Computed values

- Au5Sn in R32, +1.6% (10-10) biaxial strain: MACE-MPA-0 (machine-learned potential) cell volume per atom 19.2 Å3/atom; vs measured: unstrained Au5Sn (R32): volume 17.88 Å³/atom (diffraction)
- Sn3Ge5 in Pm, -0.5% biaxial strain in the (001) plane: PET-OMAD-S (machine-learned potential) cell volume per atom 27.1 Å3/atom
- W in Im-3m: PBE cell volume per atom 16.0 Å3/atom; vs measured: volume 15.85 Å³/atom (298 K, diffraction)
- SmPtNiSi2 in I4mm: PBEsol cell volume per atom 16.4 Å3/atom
- Cd2Zn3S4Se in R3m, under 0.5 GPa: PET-MAD-S 1.6 (machine-learned potential) cell volume per atom 22.3 Å3/atom
- ordered PtS0.5Se1.5 in P-1: PBE+D3(BJ) cell volume per atom 19.2 Å3/atom
- R8 Ge in R-3, +1% (0001) biaxial strain: Tersoff (force field) cell volume per atom 21.9 Å3/atom; vs measured: unstrained Ge (Fd-3m): volume 22.63 Å³/atom (298 K, diffraction)
- HfOS in P213: PET-OMat-S+D3(BJ) (machine-learned potential) cell volume per atom 15.0 Å3/atom
- Zn3Ge3P4I4 in Imm2: PBE cell volume per atom 26.7 Å3/atom
- TaVSe5 in I4mm, under 1 GPa: PET-OMat-S (machine-learned potential) cell volume per atom 37.0 Å3/atom
- Sn4ZnO5 in R-3m: PBEsol cell volume per atom 14.5 Å3/atom
- LaPt2GeSn in Pmm2: PET-MAD-S 1.6 (machine-learned potential) cell volume per atom 21.1 Å3/atom
- CdAl2Bi2 in Cmmm: r²SCAN cell volume per atom 26.9 Å3/atom
- RbFeCl3 in P63/mmc, +2% (0001) biaxial strain: r²SCAN cell volume per atom 26.6 Å3/atom
- Li4Au2SiSn in R3m: MACE-MPA-0 (machine-learned potential) cell volume per atom 15.8 Å3/atom
- Pb4SnTe5 in I4/mmm: GFN1-xTB (tight binding) cell volume per atom 29.2 Å3/atom
- Ge3S2Se in P-3m1: r²SCAN cell volume per atom 20.5 Å3/atom
- ordered Si1.5Ge0.5C in P3m1, under 1.5 GPa: GFN1-xTB (tight binding) cell volume per atom 14.9 Å3/atom
- PtAs2 in Pa-3: rev-vdW-DF2 cell volume per atom 18.6 Å3/atom; vs measured: volume 17.70 Å³/atom (diffraction)
- LaZn5 in P6/mmm: MACE-MPA-0 (machine-learned potential) cell volume per atom 18.3 Å3/atom; vs measured: volume 18.36 Å³/atom (296 K, diffraction)
- NbW3S8 in P-6m2: LDA cell volume per atom 17.4 Å3/atom
- Ag3Bi in Pm-3m: SevenNet-l3i5 (machine-learned potential) cell volume per atom 21.2 Å3/atom
- 1T-PtSe2 in P-3m1, -1% biaxial strain in the (0001) plane: vdW-DF-cx cell volume per atom 20.8 Å3/atom; vs measured: unstrained PtSe2 (P-3m1): volume 20.18 Å³/atom (diffraction)
- Ta4VC5 in C2/m, under 3 GPa: MACE-MPA-0 (machine-learned potential) cell volume per atom 10.7 Å3/atom